HSEsol run on Ba2NaAgCu2O4 (P-1) finished: computed maximum bandgap in the neighbourhood of the Fermi energy = 2.989 eV, computed E_LUMO − E_HOMO = 2.989 eV
RPBE run on 4H-SiC (P63mc), under +1.2% of biaxial strain in the (0001) plane finished: computed maximum bandgap in the neighbourhood of the Fermi energy = 2.248 eV, computed E_LUMO − E_HOMO = 2.248 eV [lab value: unstrained SiC (4H, P63mc): band gap = 3.28 eV (300 K)]
r2SCAN meta-GGA run on SnSi4Ge5 (I-4m2), Al substituting for Si (site 1 of 2), 12.5% Al finished: computed maximum bandgap in the neighbourhood of the Fermi energy = 0.276 eV, computed E_LUMO − E_HOMO = 0.000 eV
RPBE run on boron nitride, Si-for-B substitution (Si_B) in a sheet, 1 in every 16 substituted (remark: doubtful) finished: computed maximum bandgap in the neighbourhood of the Fermi energy = 1.829 eV
HSE06@PBE run on ordered In0.25Ga0.75S (P3m1, #156) finished: computed maximum bandgap in the neighbourhood of the Fermi energy = 2.136 eV, computed E_LUMO − E_HOMO = 2.136 eV
optB88-vdW run on O6Sb2W (P-1, #2), Cl-for-O substitution (Cl_O) (site 12 of 12), 1 in every 24 substituted finished: computed maximum bandgap in the neighbourhood of the Fermi energy = 0.810 eV, computed E_LUMO − E_HOMO = 0.000 eV [lab value: O6Sb2W (P-1): band gap = 2.38 eV (nanostructure, UV-vis absorption edge of a suspension)]
DFT (PBE) run on Al2LaO6Y (R32, #155) finished: computed maximum bandgap in the neighbourhood of the Fermi energy = 4.616 eV, computed E_LUMO − E_HOMO = 4.616 eV
r2SCAN+D4 run on mercury(I) sulfate (P2/c, #13) finished: computed maximum bandgap in the neighbourhood of the Fermi energy = 2.321 eV, computed E_LUMO − E_HOMO = 2.321 eV
PW91 run on La2O9Si3 (P63/m, #176), neutral O monovacancy (V_O) (2-fold site), supercell of 28 atoms finished: computed maximum bandgap in the neighbourhood of the Fermi energy = 3.901 eV, computed E_LUMO − E_HOMO = 3.901 eV
PW91 run on HINaRb (P4mm, #99), Te-for-I substitution (Te_I), Te doping level: 25% finished: computed maximum bandgap in the neighbourhood of the Fermi energy = 2.977 eV, computed E_LUMO − E_HOMO = 0.000 eV
HSE06 hybrid DFT run on AlAs2In5P4 (Cm, #8), N-for-P substitution (N_P) (site 2 of 3), 1 in every 12 substituted finished: computed maximum bandgap in the neighbourhood of the Fermi energy = 1.107 eV, computed E_LUMO − E_HOMO = 1.107 eV
r2SCAN meta-GGA run on AlAsGa2Sb2 (Cm, #8) finished: computed maximum bandgap in the neighbourhood of the Fermi energy = 0.352 eV, computed E_LUMO − E_HOMO = 0.352 eV
HSE06@PBE run on magnesium gallate (I41/amd, #141), In-for-Ga substitution (In_Ga), 1 in every 8 substituted (remark: doubtful: differences from other cells or methods may come from unequal k-meshes, smearings or other settings) finished: computed maximum bandgap in the neighbourhood of the Fermi energy = 4.224 eV, computed E_LUMO − E_HOMO = 4.224 eV
DFT (PBEsol) run on O8ScSi2Ta (I-4m2, #119) finished: computed maximum bandgap in the neighbourhood of the Fermi energy = 3.695 eV, computed E_LUMO − E_HOMO = 3.695 eV
HSE06 hybrid DFT run on S2Se2SnTi (P3m1, #156), neutral S on the Sn site (S_Sn), supercell of 24 atoms finished: computed maximum bandgap in the neighbourhood of the Fermi energy = 0.886 eV, computed E_LUMO − E_HOMO = 0.886 eV
r2SCAN meta-GGA run on AlGaIn2P4 (R3m, #160), neutral P monovacancy (V_P) (next to 1 Ga and 3 In), supercell of 32 atoms finished: computed maximum bandgap in the neighbourhood of the Fermi energy = 0.490 eV, computed E_LUMO − E_HOMO = 0.000 eV [lab value: undoped Al0.25Ga0.25In0.5P (alloy, F-43m): band gap = 2.25 eV (disordered alloy, at direct-indirect crossover composition)]
HSE06 hybrid DFT run on zinc-blende CdSe (F-43m) finished: computed maximum bandgap in the neighbourhood of the Fermi energy = 1.629 eV, computed E_LUMO − E_HOMO = 1.629 eV [lab value: band gap = 1.67 eV (zincblende)]
DFT-LDA run on ordered MoS0.25Se1.75 (P3m1, #156) finished: computed maximum bandgap in the neighbourhood of the Fermi energy = 0.557 eV, computed E_LUMO − E_HOMO = 0.557 eV
MS2 run on CuPt-ordered In0.5Al0.5P (R3m, #160), Ge-for-P substitution (Ge_P) (next to 1 Al and 3 In), biaxially strained by -2.4% in the (0001) plane ({111} in cubic notation), 12.5% replaced by germanium finished: computed maximum bandgap in the neighbourhood of the Fermi energy = 0.386 eV, computed E_LUMO − E_HOMO = 0.000 eV [lab value: In0.5Al0.5P (alloy, F-43m): smallest direct gap = 2.69 eV (film, 5 K)]
DFT-LDA run on iron(III) bromide (R-3, #148), neutral interstitial Br (Br_i), supercell of 32 atoms finished: computed maximum bandgap in the neighbourhood of the Fermi energy = 0.224 eV, computed E_LUMO − E_HOMO = 0.000 eV
PBE0 run on tetragonal tungsten(VI) oxide (P4/ncc, #130), Nb-for-W substitution (Nb_W), 1 in every 8 substituted (remark: doubtful) finished: computed maximum bandgap in the neighbourhood of the Fermi energy = 1.322 eV, M_tot per cell = 0.000 μ_B, highest spin magnetic moment among all atomic sites = 0.000 μ_B [lab value: undoped WO3 (phase not stated): band gap = 2.8 eV (indirect, approximate)]
HSE06 hybrid DFT run on K2MnS2 (Ibam), As substituting for S, 12.5% As (remark: not the ground state) finished: computed maximum bandgap in the neighbourhood of the Fermi energy = 1.403 eV, computed E_LUMO − E_HOMO = 0.903 eV, M_tot per cell = 19 μ_B, highest spin magnetic moment among all atomic sites = 4.287 μ_B
PBE0@PBE run on HfGeO4 (I41/a), neutral O vacancy, 24-atom cell finished: computed maximum bandgap in the neighbourhood of the Fermi energy = 4.832 eV, computed E_LUMO − E_HOMO = 4.832 eV
HSE06@PBE run on yttrium niobate (P21, #4) finished: computed maximum bandgap in the neighbourhood of the Fermi energy = 4.704 eV, computed E_LUMO − E_HOMO = 4.704 eV [lab value: YNbO4 (monoclinic fergusonite, C2/c): band gap = 4.55 eV (powder, UV-vis diffuse reflectance)]